formula; space group; case; theory; remark; result; measured
Bi3Te2Se; P3m1; -; PET-OMat-S+D3(BJ) (machine-learned potential); -; volume 32.4 Å^3/atom; -
SiC; P3m1; -; PBE; -; calculated minimum direct band gap 2.872 eV; SiC (cubic, F-43m): smallest direct gap 6.0 eV (300 K)
In2Ga2P2SbAs; Pm; Pm configuration, 46% heteroatomic pairs; r2SCAN; -; volume 25.6 Å^3/atom; -
BN; P-6m2; -; LDA; -; bulk modulus B 146 GPa; BN (zinc blende, F-43m): bulk modulus 400 GPa (300 K)
Zr3Ti3MoN7; Cm; -; PBE; -; DOS within ~0.4 eV of EF 0.455 states/eV per atom; -
TaNbO5; P2/m; -; PBE0@PBE; -; calculated band gap 5.26 eV; -
PbSO3; P21/m; -; PET-MAD-S 1.6 (machine-learned potential); -; volume 14.8 Å^3/atom; volume 14.77 Å³/atom (diffraction)
cubic CsSnBr3; -; -; PBEsol; doubtful: the gap is so narrow that the bands may be inverted; mh* (harmonic average over directions) 0.025 m0; -
ScInAlN3; P3m1; -; r2SCAN; doubtful: it includes the strain energy of another functional's geometry; ΔHf -1.05 eV per atom; -
wurtzite BeTe; -; -; PBEsol; -; "elastic stiffness coefficient c33 139.9 GPa; elastic stiffness coefficient c44 33.60 GPa"; -
zinc-blende CdTe; F-43m; -; AM05; -; mh* (harmonic average over directions) 0.145 m0; hole mass 0.72 mₑ (of the heavy hole)
wurtzite GaSb; P63mc; uniaxially strained by +1.2% along [11-20]; SevenNet-l3i5 (machine-learned potential); -; volume 30.0 Å^3/atom; -
RuCo3Si8; R-3m; +2.4% biaxial strain in the (0001) plane; r2SCAN; -; "DOS within ~0.4 eV of EF 0.377 states/eV per atom; strain energy 13.91 meV per atom; average in-plane stress (tensile positive) 6.206 GPa"; -
TiWO5; Pmm2; on the lattice of HfWO5; r2SCAN; -; calculated band gap 0.68 eV; -
marcasite-type RuSb2; Pnnm; -; PBEsol; -; ΔHf -0.26 eV per atom; formation enthalpy -50.39 kJ/mol (powder, high-temperature direct synthesis calorimetry)
YLu2AlN4; R3m; -; SevenNet-l3i5 (machine-learned potential); -; min. optical phonon freq. at Γ (imag. as negative) 81.28 cm⁻¹; -
Sn7C3Ge4; R3m; -; PET-MAD-S 1.6 (machine-learned potential); -; volume 22.9 Å^3/atom; -
Zn2SnSiO6; R3; +1.6% isotropic strain within the (0001) plane; PBEsol; -; "unit cell dimension a 5.159 Å; cell length c 13.54 Å; density 5.965 g cm⁻³; average nearest-neighbor distance ⟨dNN⟩ 1.888 Å; shortest O–neighbor distance in the first coordination shell 1.797 Å; longest O bond length in the first coordination shell 2.057 Å"; -
DyFePd4; P-6m2; -; PBEsol; -; magnetization M 1.37 μB/atom; -
LuTaS2Se2; -; nanosheet; RPBE; doubtful; IP 5.63 eV; -
C15 HfCo2; Fd-3m; nonmagnetic calculation; PBE; -; volume 13.4 Å^3/atom; HfCo2 (Fd-3m): volume 13.68 Å³/atom (diffraction)
Ta2CS; Amm2; +0.8% isotropic strain within the (001) plane; PBEsol; -; volume 14.3 Å^3/atom; -
SnPbGe3SiN8; Pm; -; PET-OMat-S (machine-learned potential); -; min. optical phonon freq. at Γ (imag. as negative) -71.76 cm⁻¹; -
Sc4AlInN6; C2/m; +1% uniaxial strain along [010]; PET-OMAD-S (machine-learned potential); -; "strain energy 1.106 meV per atom; longitudinal stress in uniaxial tension (+) or compression (−) 3.265 GPa"; -
BaPbF2I2; R-3m; -; SevenNet-0 (machine-learned potential); without LO-TO splitting; ω_max(Γ) 216 cm⁻¹; -
CoSnH3; Cmcm; uniaxially strained by -1.5% along [001]; PBE+D3(BJ); -; "longest Co bond length in the first coordination shell 1.630 Å; average Poisson strain 0.252 %"; -
SrPbHf2O6; P42/mcm; -; mBJ; -; mh* (harmonic average over directions) 0.700 m0; -
Sn3STe2; P-3m1; -; PBE; -; "density 5.931 g cm⁻³; average nearest-neighbor distance ⟨dNN⟩ 3.075 Å; unit cell dimension a 4.404 Å; cell length c 10.72 Å; average of the 6 shortest interatomic distances from the Sn site 3.112 Å"; -
TiRuCo2Si8; P2/m; external pressure of 4 GPa; r2SCAN; -; volume 13.7 Å^3/atom; -
W2MoO9; Cmmm; -1.5% isotropic strain within the (001) plane; r2SCAN; -; "strain energy 10.96 meV per atom; average in-plane stress (tensile positive) -7.593 GPa"; -
AlInGa6Sb6As2; Imm2; uniaxially strained by -0.8% along [010]; PET-OMat-S+D3(BJ) (machine-learned potential); -; volume 28.1 Å^3/atom; -
Sb2Ni2Ga2O9; Pbam; -; PBE+U; -; maximum local spin moment 1.640 μB; -